First-principles data

Compound; Symmetry; Case; Method; Remark; Result; experiment
Zr₂AlBeTe₂; No. 38; -; r2SCAN+rVV10; -; "mass per unit volume 5.94 g/cc; cohesive energy Ec 4.78 eV per atom; density of states at the Fermi level 0.409 per eV per atom"; -
(112̄1) GaPtZr surface; No. 189; differently terminated; DFT (r2SCAN); -; surface energy 1.75 J m-2; -
(1 0 3) Nd₅NSe₄ surface; No. 2; -; DFT (r2SCAN); on (103), N next to Nd, H to N and Nd; "NH₃ dissociation barrier relative to the adsorbed molecule at the r2SCAN level 0.59 eV; transition-state energy ETS for dissociative adsorption of NH₃ (r²SCAN) -0.24 eV"; -
VReN3; Cmcm; -; DFT (r2SCAN); -; magnetization M 0.20 μB/atom; -
Cu₄ScY; No. 216; -; DFT (r2SCAN); -; "mass per unit volume 6.79 g/cc; formation energy ΔEcp relative to the most competing phases 78 meV atom⁻¹; cohesive energy Ec 4.12 eV per atom; density of states at the Fermi level 0.83 per eV per atom"; -
(1 0 3) Cu₆Cs₂S₅ surface; No. 139; -; DFT (r2SCAN); -; surface energy 0.35 J m-2; -
WP₄O₁₂; No. 82; -; DFT (r2SCAN); -; calculated electronic band gap 0.74 eV; -
AcNaS₂; No. 166; -; DFT (r2SCAN); -; "shear modulus 22 GPa; Young's modulus E 55 GPa"; -
WIn₆O₁₂; No. 148; neutral O vacancy; DFT (r2SCAN); -; M_tot(with vacancy) − M_tot(pristine) 0.00 μ_B; -
Al₃Li₃K₆Sb₂As₄; No. 15; -; r2SCAN+rVV10; -; bulk modulus B0 27 GPa; -
Ni24Ir5; I-43m; -; DFT (r2SCAN); -; "shear modulus 80 GPa; Young's modulus E 215 GPa"; -
Ti4Mo6CuC8As3; Aem2; -; DFT (r2SCAN); -; volume per atom 12.2 A^3/atom; -
(1 1 0) V₃Sc₂Ag₃O₁₂ surface; No. 230; -; DFT (r2SCAN); -; surface energy 1.38 J m-2; -
BeZn₇TeSe₇; No. 160; -; the study of doping limits (r2SCAN, against HSE06's band edges); -; "depth of the n-type pinning level below the bottom of the conduction band 0.26 eV; Fermi-level limit for hole doping, measured upward from the top of the valence band -0.42 eV"; -
Ca2Ge; Fm-3m; -; DFT (r2SCAN); -; volume per atom 30.8 A^3/atom; Ca2Ge (P63mc): volume 31.39 Å³/atom (diffraction)
LaLi₆Sb₂As; No. 160; -; hybrid DFT (HSE06); -; calculated electronic band gap 0.70 eV; -
Nb₂Cd₄O₉; No. 165; -; DFT (r2SCAN); -; calculated electronic band gap 2.82 eV; -
(0 0 1) Pb₂Ga₁₄La₃ surface; No. 139; -; the study of adsorption in HSE06+D4 (starting from r2SCAN's structures); -; ΔE_O* (HSE06+D4) 0.81 eV; -
Na8GaAl4HSi6BO26F; P1; -; DFT (r2SCAN); -; "self-trapping energy EST of a hole 1.67 eV; self-trapped hole (STH) level above Ev 3.46 eV"; -
Al₂InP₃; No. 9; -; DFT (r2SCAN); -; magnetization M 0.00 μB/atom; -
NaSn₈Ge₂₂MoTe₃₂; No. 8; -; r2SCAN+rVV10; -; formation energy per atom -0.10 eV per atom; -
Ag2MnSiSe4; Pmn21; (010) surface; HSE06, as a correction to r2SCAN+rVV10; -; "HSE06 ionization potential 5.85 eV; E_vac − E_CBM (HSE06, most stable face) 3.84 eV"; -
Sc₂Ge₃O₉; No. 167; -; hybrid DFT (HSE06); -; "calculated min. direct gap 3.61 eV; bandgap calculated with spin–orbit coupling (SOC) 3.57 eV; mass per unit volume 4.59 g/cc; formation energy ΔEcp relative to the most competing phases 271 meV atom⁻¹"; -
Heusler AlTiCu₂; -; -; DFT (r2SCAN); -; bulk modulus B0 150 GPa; -
Ga₃Ru₄Zr; No. 166; -; DFT (r2SCAN); -; volume per atom 14.4 A^3/atom; -
ThCu₂Se₃; No. 63; -; DFT (r2SCAN); -; magnetization M 0.00 μB/atom; -
(1 0 0) CuSrLiGeSe₄ surface; No. 82; -; DFT (r2SCAN); -; surface energy 0.36 J m-2; -
2H-InCuO₂; No. 194; -; r2SCAN, with faces that a learned potential relaxed and DFT didn't; -; energy of formation of a 5 nm nanocrystal based on surface slabs optimised with an ML potential instead of DFT -1.194 eV per atom; -
DyGaO3; P63cm; -; DFT (r2SCAN); -; volume per atom 12.3 A^3/atom; -
(1 0 2̄) Al₃Fe₆Mn surface; No. 11; -; the study of adsorption in BEEF-vdW (on RPBE's structures); -; standard deviation of the oxygen adsorption energy over the BEEF-vdW ensemble 0.26 eV; -
(0 1 0) Rb₄AsBr₃ surface; No. 4; -; r2SCAN+rVV10; may be polar; surface energy 0.21 J m-2; -
Sc₂CI₂; No. 164; -; r2SCAN+rVV10; -; "mass per unit volume 5.11 g/cc; formation energy ΔEcp relative to the most competing phases 24 meV atom⁻¹; cohesive energy Ec 4.91 eV per atom"; -